Compound & Space group & Case & Theory & Remark & Result & measured \\
\hline
(1 0 0)-oriented orthorhombic B2 Ga1 P3 surface & Imm2, #44 & 10.1 Å thick film & hybrid DFT (HSE06) & - & γ$_{surf}$ 1.16 J m⁻² & - \\
orthorhombic Hf1 Ni1 P1 & Pnma, #62 & Hf-site Nb, 1 of 8 replaced & DFT (PBEsol) & - & electronic DOS in a window of about ±0.4 eV centered on the Fermi energy 0.492 states/eV per atom & - \\
(1 0 1)-oriented tetragonal Cu1 O1 S1 Sc1 surface & P4/nmm, #129 & 6.6 Å thick film & DFT (PBEsol) & - & ionization potential 4.26 eV & - \\
tetragonal Be1 Cd1 Se2 & P-4m2, #115 & - & HSE03 & - & calculated largest energy gap near the Fermi level 2.291 eV; calculated electronic gap between occupied and empty levels 2.291 eV & - \\
(1 0 1)-oriented tetragonal Al1 As1 Zr4 surface & P4/mcc, #124 & 6.3 Å thick film & DFT (r2SCAN) & - & electron work function 3.51 eV & - \\
(1 1 1)-oriented L12 Fe$_3$Ni surface & - & 4.0 Å thick film & optB86b-vdW & - & electron work function 5.04 eV & - \\
tetragonal Pd12 Sn3 W1 & P4/mmm, #123 & neutral Pd vacancy (site 5 of 5), 32-atom supercell, referenced to the pure elements & SevenNet-l3i5 (machine-learned potential) & - & formation energy 0.96 eV & - \\
monoclinic As1 P1 & C2/m, #12 & ultrathin sheet, 5 monolayers & rVV10 & - & calculated electronic band gap 0.00 eV & bulk As1 P1 (alloy, Cmce): band gap 0.23 eV (FTIR absorption) \\
monoclinic Cd4 Se3 Te1 & Pc, #7 & Se-site S (site 1 of 3), 1 of 12 replaced & hybrid DFT (HSE06) & - & calculated largest energy gap near the Fermi level 1.415 eV; calculated electronic gap between occupied and empty levels 1.415 eV & - \\
Zn3HgV4O14 & C2 & - & hybrid DFT (HSE06) & doubtful: it includes the strain energy of another functional's geometry & ΔH$_{mix}$ relative to Zn$_2$V$_2$O$_7$ (C2/m) and Hg$_2$V$_2$O$_7$ (C2/m) 4.013 meV atom⁻¹ & - \\
tetragonal Pt2 Ta5 Ti1 & P-4m2, #115 & - & DFT (r2SCAN) & - & electronic DOS in a window of about ±0.4 eV centered on the Fermi energy 0.757 states/eV per atom; polycrystalline shear modulus in the Voigt-Reuss-Hill approximation 115.0 GPa; E$_{VRH}$ 296.0 GPa; elastic stiffness c11 456.4 GPa; elastic stiffness c12 122.3 GPa; elastic stiffness c13 120.7 GPa & - \\
orthorhombic As1 Nb4 P3 & Pmm2, #25 & Nb-site Mo (site 1 of 6), 1 of 16 replaced & DFT (LDA) & doubtful: it includes the strain energy of another functional's geometry & energy of substitution 0.66 eV & - \\